{"formula": "orthorhombic Si2As2O", "sg": "Cmc2_1, No. 36", "xc": "PBEsol", "density [g cm⁻³]": 3.740, "average distance from each atom to its closest neighbor [angstrom]": 1.943, "lattice parameter along the a axis [angstrom]": 10.39, "b-axis length [angstrom]": 6.307, "cell parameter along the c axis [angstrom]": 6.017, "mean distance d_avg of the 3 nearest atoms from the As site [angstrom]": 2.373}
{"formula": "Hg3Cd3SeTe5", "sg": "P3m1", "xc": "r2SCAN", "density [g cm⁻³]": 6.667, "average distance from each atom to its closest neighbor [angstrom]": 2.800, "lattice parameter along the a axis [angstrom]": 4.594, "cell parameter along the c axis [angstrom]": 22.57, "mean distance d_avg of the 4 nearest atoms from the Cd site [angstrom]": 2.811}
{"formula": "PO2", "sg": "Fm-3m", "xc": "PBEsol", "density [g cm⁻³]": 3.981, "average distance from each atom to its closest neighbor [angstrom]": 2.043, "lattice parameter along the a axis [angstrom]": 4.719, "mean distance d_avg of the 8 nearest atoms from the P site [angstrom]": 2.043, "experiment": "PO2 (phase not stated): density 2.54 g/cm³ (294 K, orthorhombic)"}
{"formula": "rhombohedral PbCdSeTe", "sg": "R3m, No. 160", "xc": "PBEsol", "density [g cm⁻³]": 7.969, "average distance from each atom to its closest neighbor [angstrom]": 2.940, "lattice parameter along the a axis [angstrom]": 4.271, "cell parameter along the c axis [angstrom]": 20.82, "mean distance d_avg of the 6 nearest atoms from the Pb site [angstrom]": 3.116}
{"formula": "orthorhombic barium calcium niobium oxide BaCaNb2O6", "sg": "Amm2, No. 38", "xc": "PBEsol", "density [g cm⁻³]": 5.800, "average distance from each atom to its closest neighbor [angstrom]": 2.149, "lattice parameter along the a axis [angstrom]": 4.036, "b-axis length [angstrom]": 8.055, "cell parameter along the c axis [angstrom]": 8.088, "mean distance d_avg of the 5 nearest atoms from the Nb site [angstrom]": 2.017}
{"formula": "rhombohedral In-Sn compound In5Sn", "sg": "R32, No. 155", "xc": "PBE", "density [g cm⁻³]": 6.928, "average distance from each atom to its closest neighbor [angstrom]": 3.373, "lattice parameter along the a axis [angstrom]": 5.891, "cell parameter along the c axis [angstrom]": 16.58, "mean distance d_avg of the 12 nearest atoms from the In site [angstrom]": 3.395}
{"formula": "rhombohedral Pt-Co-Ni compound PtCoNi2", "sg": "R3m, No. 160", "xc": "PBE", "density [g cm⁻³]": 12.42, "average distance from each atom to its closest neighbor [angstrom]": 2.511, "lattice parameter along the a axis [angstrom]": 2.623, "cell parameter along the c axis [angstrom]": 24.99, "mean distance d_avg of the 12 nearest atoms from the Co site [angstrom]": 2.594}
{"formula": "tetragonal Mo-Al compound Mo5Al3", "sg": "I4/mcm, No. 140", "xc": "PBE", "density [g cm⁻³]": 7.544, "average distance from each atom to its closest neighbor [angstrom]": 2.573, "lattice parameter along the a axis [angstrom]": 9.950, "cell parameter along the c axis [angstrom]": 4.987, "mean distance d_avg of the 10 nearest atoms from the Al site [angstrom]": 2.715}
{"formula": "SnSiO4", "sg": "Pmma", "xc": "r2SCAN", "density [g cm⁻³]": 2.640, "average distance from each atom to its closest neighbor [angstrom]": 1.705, "lattice parameter along the a axis [angstrom]": 5.534, "b-axis length [angstrom]": 5.711, "cell parameter along the c axis [angstrom]": 8.389, "mean distance d_avg of the 4 nearest atoms from the Sn site [angstrom]": 1.899}
{"formula": "rhombohedral indium scandium oxide InScO3", "sg": "R-3c, No. 167", "xc": "PBEsol", "density [g cm⁻³]": 5.629, "average distance from each atom to its closest neighbor [angstrom]": 2.055, "lattice parameter along the a axis [angstrom]": 5.507, "cell parameter along the c axis [angstrom]": 14.00, "mean distance d_avg of the 6 nearest atoms from the Sc site [angstrom]": 2.095}
{"formula": "orthorhombic Pb3S2Te", "sg": "Cmmm, No. 65", "xc": "LDA", "density [g cm⁻³]": 8.131, "average distance from each atom to its closest neighbor [angstrom]": 2.963, "lattice parameter along the a axis [angstrom]": 6.054, "b-axis length [angstrom]": 18.10, "cell parameter along the c axis [angstrom]": 6.063}
{"formula": "tetragonal strontium hafnium tin oxide Sr2HfSnO6", "sg": "I4/m, No. 87", "xc": "PBE", "density [g cm⁻³]": 6.831, "average distance from each atom to its closest neighbor [angstrom]": 2.188, "lattice parameter along the a axis [angstrom]": 5.769, "cell parameter along the c axis [angstrom]": 8.304, "mean distance d_avg of the 6 nearest atoms from the Sn site [angstrom]": 2.083}
{"formula": "orthorhombic Co-Ni compound CoNi", "sg": "Imma, No. 74", "xc": "PBEsol", "density [g cm⁻³]": 9.432, "average distance from each atom to its closest neighbor [angstrom]": 2.443, "lattice parameter along the a axis [angstrom]": 4.901, "b-axis length [angstrom]": 6.885, "cell parameter along the c axis [angstrom]": 4.910}
{"formula": "orthorhombic hafnium vanadium boride HfVB2", "sg": "Pmc2_1, No. 26", "xc": "PBEsol", "density [g cm⁻³]": 9.607, "average distance from each atom to its closest neighbor [angstrom]": 2.056, "lattice parameter along the a axis [angstrom]": 3.060, "b-axis length [angstrom]": 4.690, "cell parameter along the c axis [angstrom]": 6.047, "mean distance d_avg of the 6 nearest atoms from the V site [angstrom]": 2.295}
{"formula": "Ti2S3Se", "sg": "Cm", "xc": "PBE+D3(BJ)", "density [g cm⁻³]": 3.989, "average distance from each atom to its closest neighbor [angstrom]": 2.433, "lattice parameter along the a axis [angstrom]": 11.84, "b-axis length [angstrom]": 3.338, "cell parameter along the c axis [angstrom]": 5.784, "angle between the a and c axes of the conventional cell [degrees]": 99.29}
{"formula": "hexagonal lead zinc sulfide PbZnS2", "sg": "P6_3mc, No. 186", "xc": "rVV10", "density [g cm⁻³]": 5.630, "average distance from each atom to its closest neighbor [angstrom]": 2.486, "lattice parameter along the a axis [angstrom]": 3.934, "cell parameter along the c axis [angstrom]": 14.82, "average distance from the S site to its first coordination shell [angstrom]": 2.399}
{"formula": "MnV", "sg": "Pm-3m", "xc": "LDA", "density [g cm⁻³]": 7.908, "average distance from each atom to its closest neighbor [angstrom]": 2.435, "lattice parameter along the a axis [angstrom]": 2.812, "mean distance d_avg of the 8 nearest atoms from the V site [angstrom]": 2.435, "experiment": "a = 2.904 Å (powder, X-ray Debye-Scherrer)"}
{"formula": "NbNiAl2", "sg": "I-4m2", "xc": "PBEsol", "density [g cm⁻³]": 5.926, "average distance from each atom to its closest neighbor [angstrom]": 2.668, "lattice parameter along the a axis [angstrom]": 3.773, "cell parameter along the c axis [angstrom]": 8.094, "mean distance d_avg of the 12 nearest atoms from the Ni site [angstrom]": 2.733}
{"formula": "tetragonal titanium scandium aluminum oxide Ti2ScAlO6", "sg": "P4/mmm, No. 123", "xc": "PBE", "density [g cm⁻³]": 3.997, "average distance from each atom to its closest neighbor [angstrom]": 2.008, "lattice parameter along the a axis [angstrom]": 5.339, "cell parameter along the c axis [angstrom]": 3.843, "mean distance d_avg of the 12 nearest atoms from the Ti site [angstrom]": 2.686}
{"formula": "cubic tantalum phosphide TaP", "sg": "Fm-3m, No. 225", "xc": "r2SCAN", "density [g cm⁻³]": 10.93, "average distance from each atom to its closest neighbor [angstrom]": 2.525, "lattice parameter along the a axis [angstrom]": 5.051, "mean distance d_avg of the 6 nearest atoms from the P site [angstrom]": 2.525, "experiment": "TaP (I41md): density 11.143 g/cm³ (X-ray)"}
{"formula": "rhombohedral Cu-Ru compound CuRu3", "sg": "R-3m, No. 166", "xc": "PBEsol", "density [g cm⁻³]": 11.65, "average distance from each atom to its closest neighbor [angstrom]": 2.629, "lattice parameter along the a axis [angstrom]": 2.652, "cell parameter along the c axis [angstrom]": 25.74, "mean distance d_avg of the 12 nearest atoms from the Ru site [angstrom]": 2.642}
{"formula": "hexagonal niobium carbide Nb5C6", "sg": "P6_3/mcm, No. 193", "xc": "PBE", "density [g cm⁻³]": 6.744, "average distance from each atom to its closest neighbor [angstrom]": 2.211, "lattice parameter along the a axis [angstrom]": 5.507, "cell parameter along the c axis [angstrom]": 10.06, "mean distance d_avg of the 5 nearest atoms from the C site [angstrom]": 2.215}
{"formula": "Ru3Ni2Ge2Si3", "sg": "Cmmm", "xc": "PBE+D3(BJ)", "density [g cm⁻³]": 8.675, "average distance from each atom to its closest neighbor [angstrom]": 2.461, "lattice parameter along the a axis [angstrom]": 4.142, "b-axis length [angstrom]": 20.71, "cell parameter along the c axis [angstrom]": 2.901, "average distance from the Ru site to its first coordination shell [angstrom]": 2.608}
{"formula": "trigonal Al2NP", "sg": "P3m1, No. 156", "xc": "PBE", "density [g cm⁻³]": 2.691, "average distance from each atom to its closest neighbor [angstrom]": 2.037, "lattice parameter along the a axis [angstrom]": 3.487, "cell parameter along the c axis [angstrom]": 5.799, "average distance from the Al site to its first coordination shell [angstrom]": 2.030}